Computed values

With WC, we obtain for Gd₂Mo₂O₇ [Fd3̄m] a density of states within about 0.4 eV of the Fermi energy of 0.505 states/eV per atom, a spin polarization near the Fermi level of 13.21 % and a maximum atom-resolved spin moment of 6.917 Bohr magnetons. In the lab, it shows an ordered moment of 5.7 μB (for Gd, 1.7 K, neutron powder diffraction).